[r²SCAN] cristobalite-like AsBO4: V/N = 11 Å^3/atom; vs expt.: volume 11.26 Å³/atom (diffraction)
[SevenNet-0 (machine-learned potential)] O6Pb2SnTi (#25): V/N = 14 Å^3/atom